DFT results

When Li11Sn4 [Pm-3m] is calculated with PBEsol, the atomic volume is 18 Å³ per atom.
We ran r²SCAN on Pd₂Cu₃Cd₄In [No. 123] and found that its calculated energy band gap is 0.0 eV.
We ran r2SCAN, from the optical spectrum on LiPt₆Sb [No. 225] and found that its free-carrier plasma energy is 4.45 eV.
When BaNi₂P₂ [No. 139] is calculated with phonons alone in PBEsol, at 300 K, the 300 K mean free path of conduction electrons is 3.8 nm.
We ran r²SCAN on SmCo₂O₂ [No. 12] and found that its heat of formation is -1.5 eV per atom.
When titanium(III) oxybromide [No. 59] is calculated with rev-vdW-DF2, the atomic volume is 18 Å³ per atom. Measurements on TiOBr (Pmmn) find a volume of 18.77 Å³/atom (diffraction).
When CaPb₂Br₆ [No. 71] is calculated with r²SCAN, the magnetic moment is 0.0 μB per atom.
When BeW2O7 [Pnn2] is calculated with TASK, the TASK-calculated energy separation between the lowest direct gap and the fundamental gap is 0.43 eV.
We ran Boltzmann transport at a constant relaxation time (r2SCAN's bands fitted to HSE06's, with spin-orbit coupling) on K₂MgH₄ [No. 139] (temperature: 600, bands: hse06, doping: 21) and found that its p-type Seebeck coefficient S (CRTA, p = 10²¹ cm⁻³, T = 600 K) is 169 uV/K, its conductivity mass for p-type doping of 10²¹ cm⁻³ at 600 K is 1.70 m0, its hole complexity factor at 600 K and p = 10²¹ cm⁻³ is 3.1, its power factor S²σ at optimal hole doping at 600 K for a relaxation time of 10 fs is 47.1 μW/(cm K²), its best-axis power factor S²σ at optimal hole doping at 600 K for a relaxation time of 10 fs is 62.8 μW/(cm K²) and its p-type PF_best/PF_worst at 600 K and the optimal doping for the best axis is 4.0.
We ran r2SCAN, of the electrons alone on CaPbSe₂ [No. 166] and found that its index of refraction (n) is 2.778 and its Δn is 0.077.
When Y₃Sc₆Tl₂PbC₃ [No. 123] is calculated with linear response in r2SCAN, the electron-phonon coupling constant λ (r2SCAN) is 0.11.
We ran HSE06+D3 on Bi₄GeTe₆S [No. 164] and found that its atomic volume is 30 Å³ per atom.
When caesium selenocyanate [No. 99] is calculated with r²SCAN, the high-frequency dielectric constant is 2.86.
When La₄Pt₂Au [No. 122] is calculated with r2SCAN, from the Fermi surface, the mean plasma frequency is 1.69 eV.
When potassium calcium triiodide [No. 63] is calculated with r2SCAN+rVV10, the max(⟨m_e*⟩, ⟨m_h*⟩) is 1.69 m0 and the ⟨m*⟩(heavier carrier)/⟨m*⟩(lighter carrier) is 2.50.
When RbNa₂Nb₃O₉ [No. 38] is calculated with r2SCAN+rVV10, the calculated minimum direct energy gap is 3.00 eV.